{"compound": "RhSi3P3", "space_group": "Cm", "method": "DFT (r2SCAN)", "ρ [g/cc]": 3.98, "energy relative to the most stable decomposition products [meV per atom]": -99, "cohesive energy [eV per atom]": 4.72}
{"compound": "Bi1 Cd1 Te3 Tl1", "space_group": "R3m", "method": "hybrid DFT (HSE06)", "calculated Eg [eV]": 1.0}
{"compound": "KMn2AsS", "space_group": "I4mm", "method": "DFT (r2SCAN)", "maximum on-site magnetic moment [μB]": 3.90, "Js [T]": 0.00, "magnetic energy difference ΔE = E_other − EFM (lowest-energy other order) [meV per magnetic atom]": -498}
{"compound": "D019 Ti₃In", "method": "DFT (PBE)", "ρ [g/cc]": 5.90, "energy relative to the most stable decomposition products [meV per atom]": -53, "cohesive energy [eV per atom]": 4.67, "density of states at the Fermi energy [per eV per atom]": 0.78}
{"compound": "indium antimonide (InSb)", "space_group": "Pa-3", "method": "r2SCAN+rVV10", "net magnetization [μB/atom]": 0.0}
{"compound": "La1 Mo1 O6 Sr1 Ti1", "space_group": "Pc", "method": "hybrid DFT (HSE06)", "volume [Å³ per atom]": 12}
{"compound": "B2 Cl1 O4 Pr1", "space_group": "P-1", "method": "hybrid DFT (HSE06)", "remark": "4f levels left out", "calculated Eg [eV]": 6.6}
{"compound": "Pd4 Y3", "space_group": "R-3", "method": "DFT (r2SCAN)", "volume [Å³ per atom]": 21}
{"compound": "Li2ClF", "space_group": "P4/mmm", "method": "DFT (r2SCAN)", "shear modulus μ [GPa]": 30, "elastic modulus [GPa]": 75}
{"compound": "BeHPO₄·5H₂O", "space_group": "P1", "method": "DFT (r2SCAN)", "volume [Å³ per atom]": 8}
{"compound": "rubidium iodate (RbIO₃)", "space_group": "R3m", "method": "DFT (r2SCAN)", "volume [Å³ per atom]": 19, "measured": "RbIO3 (Pm-3m): volume = 18.47 Å³/atom (diffraction)"}
{"compound": "Co1 In5 Y1", "space_group": "P4/mmm", "method": "DFT (PBE)", "ρ [g/cc]": 7.56, "energy relative to the most stable decomposition products [meV per atom]": 0, "cohesive energy [eV per atom]": 3.22, "density of states at the Fermi energy [per eV per atom]": 0.36}
{"compound": "LiCa4Ge3", "space_group": "I4/mcm", "method": "DFT (r2SCAN)", "E_f [eV per atom]": -0.6}
{"compound": "Mn2Ni4CuAl", "space_group": "I4/mmm", "method": "DFT (r2SCAN)", "E_f [eV per atom]": -0.3}
{"compound": "Pd4Pt8Te5", "space_group": "I4/mmm", "method": "DFT (r2SCAN)", "E_f [eV per atom]": -0.1}
{"compound": "Cs1 F7 Sb2", "space_group": "Fmm2", "method": "DFT (r2SCAN)", "ρ [g/cc]": 4.26, "energy relative to the most stable decomposition products [meV per atom]": 50, "cohesive energy [eV per atom]": 3.80}
{"compound": "Ca1 Pt1 Si1", "space_group": "P6₃/mmc", "method": "DFT (PBE)", "net magnetization [μB/atom]": 0.0}
{"compound": "LiTi2V2O6", "space_group": "C2/m", "method": "DFT (r2SCAN)", "energy relative to the most stable decomposition products [meV per atom]": 9}
{"compound": "Be18 Co2 Cr2 Mo1", "space_group": "Fd-3m", "method": "DFT (r2SCAN)", "compression modulus [GPa]": 146}
{"compound": "Cr3 O8 V1", "space_group": "Immm", "method": "r2SCAN+U", "maximum on-site magnetic moment [μB]": 2.05, "Js [T]": 0.71, "modulus of the electron spin polarization P(EF) [%]": 100, "magnetic energy difference ΔE = E_other − EFM (lowest-energy other order) [meV per magnetic atom]": 47}
{"compound": "Al1 In1 Te3", "space_group": "Cc", "method": "r2SCAN+rVV10", "net magnetization [μB/atom]": 0.0}
{"compound": "Er1 Li1 Se2", "space_group": "R-3m", "method": "r2SCAN+rVV10", "ρ [g/cc]": 6.18, "energy relative to the most stable decomposition products [meV per atom]": -67}
{"compound": "Mn3 Na1 O4", "space_group": "I-4", "method": "r2SCAN+U", "ρ [g/cc]": 4.19, "energy relative to the most stable decomposition products [meV per atom]": 135}
{"compound": "Tm5Al2Sb", "space_group": "Fmmm", "method": "DFT (r2SCAN)", "E_f [eV per atom]": -0.6}